Calculated properties

Within r2SCAN+U, triclinic NaMnCm3Ti3O12 in P1 is found to have a highest spin moment in any atom-centred sphere of 6.38 μB. Within r2SCAN meta-GGA, tetragonal MnZnZr2 in P4/mmm is found to have a highest spin moment in any atom-centred sphere of 3.45 μB. Within r2SCAN meta-GGA, hexagonal CrMn3Sc2 in P63/mmc is found to have a highest spin moment in any atom-centred sphere of 3.51 μB and an energy of the lowest competing magnetic order relative to the lowest altermagnetic order of -246 meV per magnetic atom. Experiment gives CsCrCl3 (phase not stated) an ordered moment of 3.2 μB (for Cr, neutron diffraction). Within r2SCAN+U+rVV10, monoclinic CsCrCl3 (cesium trichlorochromate(II)) in C2/c is found to have a highest spin moment in any atom-centred sphere of 3.42 μB and an energy of the lowest competing magnetic order relative to the lowest altermagnetic order of -0.2 meV per magnetic atom. ZrCo4Ga3 in R-3m was studied in r2SCAN meta-GGA, where its highest spin moment in any atom-centred sphere equals 1.06 μB. Within r2SCAN+rVV10, monoclinic Ce2K3S6Zr in C2/m is found to have a highest spin moment in any atom-centred sphere of 1.01 μB. triclinic BaO16Ti8 in P-1 was studied in r2SCAN+U, where its highest spin moment in any atom-centred sphere equals 0.56 μB. tetragonal MnNbRhTi in P4mm was studied in r2SCAN meta-GGA, where its highest spin moment in any atom-centred sphere equals 3.18 μB. Within r2SCAN meta-GGA, tetragonal Fe4Hf5Mn in P4/mmm is found to have a highest spin moment in any atom-centred sphere of 2.90 μB. tetragonal Ni2O5S in I41/amd was studied in r2SCAN+U, where its highest spin moment in any atom-centred sphere equals 1.69 μB, its average spin splitting in the highest 1 eV of occupied states equals 0.122 eV, its average spin splitting in the lowest 1 eV of unoccupied states equals 0.13 eV and its energy of the lowest competing magnetic order relative to the lowest altermagnetic order equals 0.5 meV per magnetic atom. tetragonal AlCdCrS4 in P4122 was studied in r2SCAN meta-GGA, where its highest spin moment in any atom-centred sphere equals 2.78 μB and its energy of the lowest competing magnetic order relative to the lowest altermagnetic order equals -19 meV per magnetic atom. In the lab, Sr2Mn3Sb2O2 (I4/mmm) shows an ordered moment of 3.4 μB (for Mn, 4 K, neutron powder diffraction). Within r2SCAN meta-GGA, Sr2Mn3Sb2O2 in I4/mmm is found to have a highest spin moment in any atom-centred sphere of 4.02 μB. Within r2SCAN+U, monoclinic AcCrO6Sb in Cc is found to have a highest spin moment in any atom-centred sphere of 1.69 μB and an energy of the lowest competing magnetic order relative to the lowest altermagnetic order of -2.6 meV per magnetic atom. Within r2SCAN+rVV10, hexagonal TcBr3 (technetium(III) bromide) in P63/mcm is found to have a highest spin moment in any atom-centred sphere of 1.46 μB and an energy of the lowest competing magnetic order relative to the lowest altermagnetic order of -106 meV per magnetic atom. Within r2SCAN meta-GGA, monoclinic TaTi5 in Cm is found to have a highest spin moment in any atom-centred sphere of 0.46 μB. Within r2SCAN meta-GGA, orthorhombic FeGe3La2 in Fmmm is found to have a highest spin moment in any atom-centred sphere of 2.54 μB. rhombohedral AuNiS2 in R-3m was studied in r2SCAN meta-GGA, where its highest spin moment in any atom-centred sphere equals 0.81 μB. Within r2SCAN meta-GGA, Mn2Pd6Cu in P42/mnm is found to have a highest spin moment in any atom-centred sphere of 4.14 μB, an average spin splitting in the highest 1 eV of occupied states of 0.030 eV, an average spin splitting in the lowest 1 eV of unoccupied states of 0.065 eV, a maximum current spin polarization of 10 % and an energy of the lowest competing magnetic order relative to the lowest altermagnetic order of 3.4 meV per magnetic atom. triclinic CrF4O2 in P-1 was studied in r2SCAN+rVV10, where its highest spin moment in any atom-centred sphere equals 1.68 μB. rhombohedral Li3Se8UY3 in R-3m was studied in r2SCAN+rVV10, where its highest spin moment in any atom-centred sphere equals 1.98 μB, its average spin splitting in the highest 1 eV of occupied states equals 0.021 eV, its average spin splitting in the lowest 1 eV of unoccupied states equals 0.015 eV and its energy of the lowest competing magnetic order relative to the lowest altermagnetic order equals -1.0 meV per magnetic atom. tetragonal CrPd6Sc in P4/mmm was studied in r2SCAN meta-GGA, where its highest spin moment in any atom-centred sphere equals 3.48 μB. Within r2SCAN+U, trigonal Cl6KPuV in P-31c is found to have a highest spin moment in any atom-centred sphere of 4.72 μB. Within r2SCAN+U, BaGd2NiO5 in Immm is found to have a highest spin moment in any atom-centred sphere of 6.86 μB. orthorhombic BaCs2NpO5 in Immm was studied in r2SCAN+U, where its highest spin moment in any atom-centred sphere equals 1.04 μB. Within r2SCAN+U, Sr3Co2RhO9 in C2 is found to have a highest spin moment in any atom-centred sphere of 2.80 μB. tetragonal Ge2Pu in I41/amd was studied in r2SCAN meta-GGA, where its highest spin moment in any atom-centred sphere equals 5.08 μB. Within r2SCAN meta-GGA, tetragonal Al5FeZr in P4/mmm is found to have a highest spin moment in any atom-centred sphere of 1.29 μB. Within r2SCAN+U+rVV10, monoclinic Br8CuMn3 in C2/m is found to have a highest spin moment in any atom-centred sphere of 4.54 μB. tetragonal CaN2 (calcium pernitride) in I4/mmm was studied in r2SCAN meta-GGA, where its highest spin moment in any atom-centred sphere equals 0.25 μB. tetragonal F6FeTl2V in I4/mmm was studied in r2SCAN+U, where its highest spin moment in any atom-centred sphere equals 3.46 μB. tetragonal NpP2S6 in P42/m was studied in r2SCAN+rVV10, where its highest spin moment in any atom-centred sphere equals 2.96 μB. tetragonal Ba2NiRhSi2 in P-4m2 was studied in r2SCAN+rVV10, where its highest spin moment in any atom-centred sphere equals 0.21 μB.